DFT results

With PBEsol, we obtain for silicon(IV) oxide (SiO2) in Fddd (+1% (001) biaxial strain) an average volume per atom of 14.0 Å³ per atom. In experiments on unstrained SiO2 (P3221), the volume is 13.03 Å³/atom (diffraction).
With PBE+D3(BJ), we obtain for TaW2MoSe8 in P3m1 (-1.2% biaxial strain in the (0001) plane) a cell length a of 3.278 Å, a c-axis lattice parameter of 25.53 Å, a density of 8.922 g/cm3, an average nearest-neighbor distance ⟨d_NN⟩ of 2.541 Å, a minimum first-shell distance around Se of 2.527 Å and a distance from Se to its farthest first-shell neighbor of 2.568 Å.
With PBEsol, we obtain for LiFeS2O8 in C2/m (+0.75% biaxial strain in the (100) plane) a net magnetic moment μ of 0.42 μ_B/atom.
Calculations on ScGaAl2O6 (scandium gallium aluminum oxide) in R3 with PBE yield a cell length a of 5.001 Å, a c-axis lattice parameter of 13.67 Å, a density of 4.451 g/cm3, an average nearest-neighbor distance ⟨d_NN⟩ of 1.917 Å, a minimum first-shell distance around Ga of 1.945 Å and a distance from Ga to its farthest first-shell neighbor of 2.175 Å.
Calculations on ordered Hg0.5Zn0.5Se0.5Te0.5 in R3m (-3% strain applied along the [0001] axis) with PBE yield a ⟨ε_⊥⟩ of 0.839 %.
Calculations on B2 MnNi in Pm-3m with MEAM (force field) yield an average volume per atom of 11.7 Å³ per atom. Experiment gives it a volume of 13.23 Å³/atom (diffraction).
Calculations on Hf3Se8Te2V2 in P3m1 (+1.5% uniaxial deformation along [1-100], cell otherwise fixed) with PBE+D3(BJ) yield an average nearest-neighbor distance ⟨d_NN⟩ of 2.628 Å, a minimum first-shell distance around V of 2.534 Å and a distance from V to its farthest first-shell neighbor of 2.560 Å.
With MACE-MPA-0 (machine-learned potential), we obtain for rammelsbergite (nickel diarsenide) in Pnnm an average volume per atom of 16.6 Å³ per atom. Experiment gives it a volume of 16.29 Å³/atom (diffraction).
With PBE+D3(BJ), we obtain for S2Te2VW in P-6m2 an electronic DOS in a window of about ±0.2 eV centered on the Fermi energy of 0.385 states/eV per atom, a degree of spin polarisation around E_F of -35.28 % and a maximum atom-resolved spin moment of 0.645 μB.
With PBEsol, we obtain for LaMnSi2 (lanthanum manganese silicide) in Cmcm (-3% (100) biaxial strain) a net magnetic moment μ of 0.43 μ_B/atom. When unstrained LaMnSi2 (Cmcm) is measured, the saturation moment per atom is 0.45 μB (powder, 4.2 K, magnetisation extrapolated to infinite field).
Calculations on SnWTe4 in P-6m2 with AM05 (remark: doubtful: it includes the strain energy of another functional's geometry) yield a heat of formation of 0.04 eV per atom.
Calculations on a sheet of CdSeMoO6 (-1.5% biaxial strain in its plane) with r2SCAN yield an E_strained − E_unstrained of 3.381 meV/atom and an average in-plane stress (tensile positive) of -2.161 N/m.